{"formula": "Ca6ZnMnZr8O24", "sg": "R3", "xc": "DFT (r2SCAN)", "E_form [eV atom⁻¹]": -3.4}
{"formula": "MnRhPdGa", "sg": "P21/m", "xc": "DFT (r2SCAN)", "rigidity modulus [GPa]": 67, "Young's modulus E [GPa]": 179}
{"formula": "Ba2Hf3O8", "sg": "C2/m", "xc": "r2SCAN+U ΔSCF, scaled to measurement", "est. first 4f-to-5d transition energy of Ce(III) in absorption [eV]": 3.86}
{"formula": "CaSnN2", "sg": "Pna21", "xc": "the study of doping limits (r2SCAN+rVV10, against HSE06's band edges)", "E_pin(p-type) − E_VBM [eV]": 1.18, "n-type doping limit below the CBM [eV]": -0.59}
{"formula": "HgCd3Te4", "sg": "I-42m", "case": "neutral Cd vacancy", "xc": "r2SCAN+rVV10", "total magnetic moment difference (cell with one vacancy minus perfect cell) [μ_B]": 0.00}
{"formula": "LiNi2Al", "sg": "Fm-3m", "xc": "DFT (r2SCAN)", "bulk modulus B [GPa]": 130}
{"formula": "La2Po3", "sg": "R-3m", "xc": "DFT (r2SCAN)", "atomic volume [Å³ per atom]": 44}
{"formula": "magnesium telluride", "sg": "P63/mmc", "xc": "r2SCAN+rVV10", "crystal density [g/cc]": 4.85, "E_hull (compound itself excluded from the hull) [meV/atom]": 33, "atomization energy per atom [eV atom⁻¹]": 3.14, "experimental value": "MgTe (hexagonal, P63mc): density 3.86 g/cm³; MgTe (phase not stated): cohesive energy 2.86 eV per atom (heats of formation)"}
{"formula": "Zr3C2", "sg": "R-3m", "case": "(0001) surface", "xc": "r2SCAN+rVV10", "vacuum work function [eV]": 4.6}
{"formula": "TiTaW3Cd", "sg": "P4/nmm", "xc": "DFT (PBEsol)", "E_form [eV atom⁻¹]": -0.1}
{"formula": "thortveitite-type zinc pyrovanadate", "xc": "r2SCANh", "calculated smallest direct band-gap energy E_g,dir [eV]": 3.59, "crystal density [g/cc]": 4.31, "E_hull (compound itself excluded from the hull) [meV/atom]": 24}
{"formula": "NiIr", "sg": "Pnma", "xc": "DFT (r2SCAN)", "atomic volume [Å³ per atom]": 13}
{"formula": "α-AgGaO2", "sg": "R-3m", "xc": "r2SCAN+rVV10", "atomic volume [Å³ per atom]": 12, "experimental value": "AgGaO2 (Pna21): volume 13.59 Å³/atom (293 K, diffraction)"}
{"formula": "PtSn4", "sg": "Ccce", "xc": "DFT (r2SCAN)", "bulk modulus B [GPa]": 70}
{"formula": "Ca2DyTaO6", "sg": "P21/c", "xc": "DFT (r2SCAN)", "rigidity modulus [GPa]": 85, "Young's modulus E [GPa]": 215}
{"formula": "NaCuZnSiS4", "sg": "I-4", "xc": "DFT (r2SCAN)", "rigidity modulus [GPa]": 20, "Young's modulus E [GPa]": 55}
{"formula": "ScGe3", "sg": "Cmcm", "xc": "DFT (r2SCAN)", "rigidity modulus [GPa]": 61, "Young's modulus E [GPa]": 149}
{"formula": "In2Ti5N3", "sg": "R-3m", "case": "neutral In vacancy defect, In-rich", "xc": "DFT (r2SCAN)", "ΔE_f [eV]": 1.7}
{"formula": "V5Re4S", "sg": "Cmcm", "xc": "DFT (PBEsol)", "atomic volume [Å³ per atom]": 13}
{"formula": "RbCr3O5", "sg": "C2/m", "xc": "DFT (r2SCAN)", "total magnetic moment per atom [μB/atom]": 0.3}
{"formula": "CuSbAs2", "sg": "I-42d", "xc": "HSE06+D3", "remark": "without spin-orbit coupling", "calculated E_gap [eV]": 0.1}
{"formula": "NaGaTaN3", "sg": "P63mc", "xc": "DFT (r2SCAN)", "atomic volume [Å³ per atom]": 12}
{"formula": "NaCa3GeSe3", "sg": "P-42m", "xc": "hybrid DFT (HSE06)", "calculated smallest direct band-gap energy E_g,dir [eV]": 0.67, "calculated fundamental gap including spin–orbit effects [eV]": 0.09}
{"formula": "Mg2TiSn2Se8", "sg": "P212121", "xc": "DFT (r2SCAN)", "calculated smallest direct band-gap energy E_g,dir [eV]": 0.91}